First-principles data

Q: What does HSE06 give for rhombohedral BiCu3Mg2O6 in R-3c, #167?
A: The computed smallest direct gap is 1.09 eV.

Task: estimate the HSE06 result for cubic SrCa3O4 in Pm-3m, #221.
Answer: computed smallest direct gap 5.02 eV, mass per unit volume 3.83 g/cm^3 and decomposition energy (negative if stable) 41 meV/atom

As measured, BaBrF (P4/nmm) has a band gap of 8.3 eV (excitation spectrum threshold) and a density of 4.96 g/cm³ (tetragonal).
Q: What does HSE06 give for PbFCl-type barium bromide fluoride?
A: The computed smallest direct gap is 6.07 eV, the mass per unit volume is 5.09 g/cm^3 and the decomposition energy (negative if stable) is -47 meV/atom.

Experiment gives CdZn3O4 (alloy, P63mc) a band gap of 2.46 eV (film, near-band-edge luminescence).
Q: What does r2SCANh give for CdZn3O4 in P3m1?
A: The computed smallest direct gap is 1.41 eV, the computed electronic band gap Eg with SOC included is 1.40 eV, the mass per unit volume is 6.07 g/cm^3 and the decomposition energy (negative if stable) is 57 meV/atom.

Q: What does HSE06 give for tetragonal NaZn2InTe4 in I-42m, #121?
A: The computed smallest direct gap is 1.84 eV, the computed electronic band gap Eg with SOC included is 1.54 eV, the mass per unit volume is 4.86 g/cm^3 and the decomposition energy (negative if stable) is 42 meV/atom.

Task: estimate the r2SCAN+U result for tetragonal Cs2V5O13 in I4mm, #107.
Answer: computed smallest direct gap 1.49 eV

Task: estimate the HSE06 result for FeRh2Se4 in C2/m.
Answer: computed smallest direct gap 0.80 eV

Task: estimate the HSE06 result for Ga4GeS4 in Pa-3.
Answer: computed smallest direct gap 2.82 eV, computed electronic band gap Eg with SOC included 2.78 eV, mass per unit volume 4.13 g/cm^3 and decomposition energy (negative if stable) 12 meV/atom